Calculated properties

crystal & space group & case & experimental value & functional & remark & result \\
\hline
GeSi$_{13}$ & R3m, no. 160 & - & - & PET-OMat-S (machine-learned potential) & - & compression modulus 85 GPa \\
MgSc$_2$GeO$_6$ & R3, no. 146 & at the lattice parameters of MgSc$_2$SnO$_6$ & - & PBEsol & without LO-TO splitting & ω$_{max}$(Γ) 594 cm^-1 \\
Au$_4$Ca$_4$BiSb$_3$ & P-43m, no. 215 & - & - & HSE06 & - & volume per atom 26 A^3/atom \\
V$_4$MoC$_4$ & I4/m, no. 87 & - & - & SCAN+rVV10 & - & volume per atom 10 A^3/atom \\
Si2MoWO10 & P-1 & - & - & r2SCAN+D3(BJ) & doubtful & harmonic mean of the directional hole effective masses 4.090 m_e \\
Ti$_4$ZnCoN$_2$ & Amm2, no. 38 & -2.4% isotropic strain within the (010) plane & - & HSE06 & - & volume per atom 11 A^3/atom \\
Sr$_4$SnSe$_5$ & R-3m, no. 166 & - & - & OFR2 & - & harmonic mean of the directional hole effective masses 2.478 m_e \\
Mg$_2$SiGeAs$_4$ & I-4, no. 82 & - & - & r2SCAN+rVV10 & - & electron effective mass 0.53 m_e \\
tetragonal SrC2 & I4/mmm & - & volume 19.09 Å³/atom (diffraction) & MACE-MPA-0+D3(BJ) (machine-learned potential) & - & volume per atom 18 A^3/atom \\
Hf$_2$Mn$_3$Ir & R-3m, no. 166 & -2% isotropic strain within the (11-20) plane & - & PBEsol+SOC & not the ground state & DOS near E$_F$ (about ±0.2 eV) 0.905 states/eV per atom; largest atomic spin magnetic moment 1.923 μ_B; largest magnitude of the atomic orbital moment μ$_L$ 0.032 μ_B \\
KGaS2 & C2/c & - & - & r2SCAN & - & largest normal-mode wavenumber at the simulation cell's Brillouin-zone center 391.0 cm^-1 \\
B1 CdO & - & -2.4% [001] uniaxial strain & unstrained CdO (rocksalt, Fm-3m): highest zone-centre phonon 262 cm⁻¹ (infrared measurements) & LDA & without LO-TO splitting & ω$_{max}$(Γ) 360 cm^-1 \\
Zr2Pt2Se7Te & P3m1 & +1.5% uniaxial strain along [1-100] & - & rVV10 & without LO-TO splitting & ω$_{max}$(Γ) 238 cm^-1 \\
wurtz-stannite MgCu$_2$SiSe$_4$ & - & +1.2% [010] uniaxial strain & - & r2SCAN & - & static dielectric constant κ 9 \\
inverse perovskite Ti$_3$InN & - & -2% isotropic strain within the (001) plane & - & PBEsol & - & lowest ω$_{opt}$(Γ) (< 0 if imaginary) 167.3 cm^-1 \\
Li$_4$Pd$_4$Ge & I4/mmm, no. 139 & - & - & HSE06 & - & E$_f$ -0.6 eV/atom \\
InAl$_3$Sb$_4$ & Pmm2, no. 25 & - & - & PBEsol+D3 & - & volume per atom 30 A^3/atom \\
Pb$_2$Hg$_2$Se$_3$Te & P3m1, no. 156 & - & - & HSE06 & - & calculated band gap E$_g$ 0.6 eV \\
KLaTi$_2$O$_6$ & C2/m, no. 12 & -2% [010] uniaxial strain & - & r2SCAN & - & largest Ti–ligand distance in the first coordination shell 1.953 Å; mean ε$_{trans}$ 0.447 % \\
MnCoTe & F-43m & +3% uniaxial strain along [111] & - & TPSS & - & DOS near E$_F$ (about ±0.2 eV) 0.447 states/eV per atom; average Fermi velocity 4.351 10⁵ m/s; spin polarization around the Fermi energy 99.56 %; largest atomic spin magnetic moment 3.608 μ_B \\
NbCoMo$_4$ & Cmmm, no. 65 & at the lattice parameters of NbWMo$_4$ & - & PBEsol & - & net magnetic moment μ 0.3 μ_B/atom \\
InGaAlSb$_3$ & Cc, no. 9 & - & - & MACE-MPA-0 (machine-learned potential) & - & largest normal-mode wavenumber at the simulation cell's Brillouin-zone center 288.4 cm^-1 \\
AuB & P4/nmm, no. 129 & - & - & HSEsol & - & volume per atom 12 A^3/atom \\
Al$_2$TeSe$_4$ & I4/m, no. 87 & +1% isotropic strain within the (001) plane & - & r2SCAN & without LO-TO splitting & ω$_{max}$(Γ) 420 cm^-1 \\
Cd3HgSeTe3 & Amm2 & - & - & r2SCAN & - & volume per atom 28 A^3/atom \\
V$_3$AuCu & I4mm, no. 107 & - & - & MS-B86bl & - & volume per atom 14 A^3/atom \\
KAu$_3$S$_2$ & P-3m1, no. 164 & - & - & r2SCAN+D3(BJ) & - & calculated band gap E$_g$ 2.2 eV \\
TiIr & Cmcm, no. 63 & - & - & LDA & doubtful: it includes the strain energy of another functional's geometry & total-energy difference E − E_Cmmm 5.06 meV atom⁻¹ \\
Na$_2$AsH & I4mm, no. 107 & - & - & PET-OMAD-S (machine-learned potential) & without LO-TO splitting & ω$_{max}$(Γ) 1945 cm^-1 \\
ordered Zn$_{0.2}$Hg$_{0.8}$S$_{0.2}$Se$_{0.2}$Te$_{0.6}$ & Cm & on the lattice of CdHg4SSeTe3 & - & PBEsol & without LO-TO splitting & ω$_{max}$(Γ) 222 cm^-1 \\
Y$_3$AgZn$_2$ & P4/mmm, no. 123 & - & - & r2SCAN+SOC & - & DOS near E$_F$ (about ±0.2 eV) 0.767 states/eV per atom \\
gahnite (ZnAl$_2$O$_4$) & - & -0.75% [111] uniaxial strain & unstrained ZnAl2O4 (Fd-3m): static permittivity 8.5 (microwave dielectric measurement) & r2SCAN & - & static dielectric constant κ 9 \\